Cu3VTe3S (R3m) | r2SCAN | density 5.65 g/cm³ | energy above competing phases 2 meV/atom | cohesive energy 3.67 eV/atom
tetragonal PbS (I41/amd) | r2SCAN+rVV10 (remark: without LO-TO splitting) | top optical phonon 272 cm⁻¹ [lab value: PbS (Fm-3m): highest zone-centre phonon 65 cm⁻¹ (at 300 K)]
orthorhombic SiBr2 (Pnma) | r2SCAN+rVV10 | net moment 0.00 μB per atom
AgBiS2 (R-3m) | HSE06 | net moment 0.00 μB per atom
cubic Cs2SbF7 (Fm-3m) | r2SCAN | volume 21.0 Å³ per atom
tetragonal SrGa2Se4 (P4/nbm) | r2SCAN | computed band gap 2.17 eV
tetragonal AcPd2Cd2 (I4/mmm) | r2SCAN | density 9.63 g/cm³ | cohesive energy 3.40 eV/atom | states at Fermi level 0.439 per eV per atom
wurtzite LiF (P63mc) | r2SCAN | electronic permittivity 1.83 | lowest optical vibration at Γ 152 cm⁻¹ | highest vibration at Γ, with the longitudinal shift 691 cm⁻¹ [lab value: LiF (Fm-3m): electronic permittivity 1.92 (square of refractive index)]
rhombohedral BiCl3 (R-3c) | r2SCAN+D4 | net moment 0.00 μB per atom
tetragonal Sr5Sn3 (I4/mcm) | r2SCAN+rVV10 | highest plasma frequency of any direction 0.72 eV | difference between the highest and the lowest plasma frequency 0.17 eV
rhombohedral Nb2AuZn3 (R-3m) | r2SCAN | net moment 0.00 μB per atom
monoclinic LuTaO4 (C2/c), temperature: 300 | Boltzmann equation in PET-MAD, on a structure that the potential relaxed and DFT didn't | share of the lattice thermal conductivity that is tunnelling between modes at 300 K by the Boltzmann equation in a learned potential 6 % | share of the heat-carrying phonons' scattering that is by four-phonon collisions at 300 K by the Boltzmann equation in a learned potential 5 % | free path beyond which half of the heat is carried at 300 K by the Boltzmann equation in a learned potential 20.0 nm | lattice thermal conductivity along a at 300 K by the Boltzmann equation in a learned potential 6.60 W/(m K) | lattice thermal conductivity along b at 300 K by the Boltzmann equation in a learned potential 3.84 W/(m K) | lattice thermal conductivity along c at 300 K by the Boltzmann equation in a learned potential 6.49 W/(m K)
hexagonal WO3 (P6mm) | r2SCAN, at 0 K, by one route | spontaneous polarisation 57.0 μC/cm²
Na12BeTe3F8 (I-43m) | r2SCAN | energy of formation -2.35 eV per atom
rhombohedral PbGe4Se5 (R3m) | HSE06 | computed band gap 0.67 eV
LiSnBr3 (P63) | r2SCAN+rVV10 | static permittivity 27.1
tetragonal NbSiAs (P4/nmm) | PBEsol | resistivity at 300 K of a square wire 8 nm wide 81.1 μΩ cm
cubic SrAu (Pm-3m) | PBEsol | net moment 0.00 μB per atom
cubic GeS (Fm-3m) | r2SCAN | density 4.43 g/cm³ | energy above competing phases 163 meV/atom | cohesive energy 3.56 eV/atom [lab value: GeS (Pnma): cohesive energy 715 kJ/mol (heats of formation); GeS (amorphous): density 3.31 g/cm³ (red-brown form, specific gravity)]
orthorhombic CaO2 (Cmce) | r2SCAN | shear modulus 47 GPa | Young's modulus 122 GPa
monoclinic PdAsP (Cc) | r2SCAN (remark: without LO-TO splitting) | top optical phonon 394 cm⁻¹
orthorhombic Sr2MgMoN4 (Pnma) | a learned potential, on a structure that the potential relaxed and DFT didn't | volume by a learned potential, on a structure that it relaxed and DFT didn't 15.06 Å³ per atom | formation energy by a learned potential, on a structure that it relaxed and DFT didn't -0.964 eV per atom | energy above rivals by a learned potential, on a structure that it relaxed and DFT didn't -28 meV per atom
trigonal AsPSe3 (P3) | r2SCAN+rVV10 with independent particles and HSE06's gap, at long wavelengths | long-wave birefringence by independent particles 0.370 | long-wave refractive index by independent particles 4.10
orthorhombic LiBeN (Pnma) | r2SCAN+rVV10 | energy of formation -0.96 eV per atom